DFT results

Formula  Symmetry  Case  Functional  Remark  Result  experiment
HfZrO  P3m1  -  PBEsol  -  resistivity at 300 K 23.9 μΩ cm  -
CuO4Pb2Zn  P4/mmm  -  r2SCAN  -  volume 15.8 Å³ per atom  -
Ge2S2TeZn  P3m1  in the unit cell of Ge2SnS2Te  HSEsol+SOC  -  computed band gap 0.55 eV  -
HgTe  F-43m  -3% biaxial strain in the (001) plane  PBEsol  -  energy relative to the unstrained cell 8.187 meV/atom; mean in-plane stress, positive in tension -1.245 GPa  -
HfPt3Sc2  Immm  -  r2SCAN+SOC  -  formation energy -1.27 eV per atom  -
AlNiW2  Pmm2  in the unit cell of W2IrNi  optB86b-vdW  -  computed band gap 0.00 eV  -
bismuth antimonate (BiSbO4)  I4_1/a  -  r2SCAN  -  volume 13.6 Å³ per atom  BiSbO4 (C2/c): volume 12.86 Å³/atom (293 K, diffraction)
La4O8Pd3  I4/mmm  under biaxial strain of +0.8% in the (001) plane  PBEsol  -  computed band gap 0.00 eV  -
CdCl6IrRb  P312  -  MACE-MPA-0+D3(BJ) (machine-learned potential)  -  formation energy -1.22 eV per atom  -
AlB3Sb3As  Cm  -  PET-OMat-S (machine-learned potential)  -  bulk modulus 83 GPa  -
Ca3MgSe4  P-43m  -  r2SCAN  -  highest zone-centre vibration of the computed cell 262.5 cm⁻¹; energy of mixing from MgSe and CaSe in the F-43m structure 23.56 meV/atom  -
AgCuLi  P3m1  in the unit cell of PdAgCu  r2SCAN+D3(BJ)  -  resistivity times mean free path, ρλ (in the basal plane) 7.382 10⁻¹⁶ Ω m²; resistivity times mean free path, ρλ (along c) 16.09 10⁻¹⁶ Ω m²  -
cubic calcium fluoride  -  -  r2SCAN  doubtful  mean lattice thermal conductivity at 300 K 10.96 W/(m K); mean lattice thermal conductivity at 300 K with a single isotope of each element 11.02 W/(m K)  thermal conductivity 10 W/(m K) (295 K)
CsH5K2Na2  C2/m  -  WC  doubtful: it includes the strain energy of another functional's geometry  energy of mixing from CsK4H5 and CsNa4H5 in the C2/m structure 22.49 meV/atom  -
Cd2HgS4Zn  P-42m  -  HSE06  -  lowest optical phonon at the zone centre (negative if imaginary) 41.70 cm⁻¹  -
AuCu I  -  under uniaxial strain of -2% in the [100] direction  PBEsol  without LO-TO splitting  highest zone-center phonon frequency 204 cm⁻¹  -
titanium monosulfide (TiS)  P6_3/mmc  [11-20], [1-100] shear strain component = +1.5%  HSE06  -  lowest optical phonon at the zone centre (negative if imaginary) 256.9 cm⁻¹  -
Al6AsP5  C222  -  DD-RSH-CAM  -  computed smallest direct gap 2.303 eV  -
Ga2InTi  P4/mmm  -  LDA  -  elastic constant C44 35.75 GPa  -
LN-type zinc metastannate  -  uniaxial [1-100] strain of +4.5%, laterally clamped  PET-MAD-S 1.6 (machine-learned potential)  -  energy relative to the unstrained cell 21.47 meV/atom; uniaxial stress, positive in tension 13.03 GPa  -
Hf3ZrN3  R3m  -  SevenNet-0 (machine-learned potential)  without LO-TO splitting  highest zone-center phonon frequency 481 cm⁻¹  -
MgSSeZn  R3m  under biaxial strain of -0.8% in the (10-10) plane  r2SCAN  -  energy relative to the unstrained cell 1.001 meV/atom; mean in-plane stress, positive in tension -0.829 GPa  -
Ge4Si3C  Pm  -3.6% biaxial strain in the (100) plane  HSE06  -  density of states within about 0.2 eV of the Fermi level 0.092 states/eV per atom; energy relative to the unstrained cell 35.23 meV/atom; mean in-plane stress, positive in tension -8.836 GPa  -
BiMoN3  Cmcm  under biaxial strain of -2% in the (001) plane  HSE06  without LO-TO splitting  highest zone-center phonon frequency 933 cm⁻¹  -